Computed values

We ran HSE06+D3 on orthorhombic MgSn2O3 (space group No. 63) and found that its energy of formation is -1.73 eV per atom. When monoclinic CdS2O3·2H2O (space group No. 14) is calculated with r²SCAN+D4, the volume is 11.4 Å³ per atom. Experiment gives it a volume of 11.69 Å³/atom (293 K, diffraction). We ran r2SCAN on rhombohedral Lu3ScO6 (space group No. 148) and found that its net moment is 0.00 μB per atom. We ran r²SCAN's bands fitted to HSE06's (with spin-orbit coupling) on orthorhombic CaPb2O3 (space group No. 62) and found that its band gap of the bands used, in HSE06 with spin-orbit coupling is 2.39 eV. When orthorhombic BaLu2O4 (space group No. 63) is calculated with r2SCAN, the electronic permittivity by r2SCAN is 4.10. When tetragonal MoB is calculated with isotropic Eliashberg theory in r²SCAN, the superconducting temperature by isotropic Eliashberg theory is 0.7 K. We ran TASK on chalcopyrite ZnSiAs2 (space group No. 122) and found that its calculated excess of the least direct gap over the band gap in TASK is 0.00 eV. When Cd3V2O8 (space group C2/m) is calculated with r²SCAN+U, the energy of formation is -1.97 eV per atom. When tetragonal MgZnTe2 (space group No. 115) is calculated with HSEsol, the calculated least direct gap is 2.47 eV, the calculated band gap with spin-orbit coupling is 2.17 eV, the density is 4.70 g/cm³ and the energy above competing phases is 18 meV/atom. When orthorhombic Na2ZnS2 (space group No. 72) is calculated with DD-r²SCANH with spin-orbit coupling, the calculated band gap is 4.61 eV. We ran derived from AMSET without the carriers' screening of phonons (r²SCAN's bands fitted to HSE06's, with spin-orbit coupling), and from the phonons' Boltzmann equation (r²SCAN) on rhombohedral MgCdO2 (space group No. 166) and found that its peak figure of merit with electrons at 900 K for the lattice scaled from 300 K is 0.0755. When Y3GeO7 (space group C2221) is calculated with r2SCAN, the energy of formation is -3.10 eV per atom.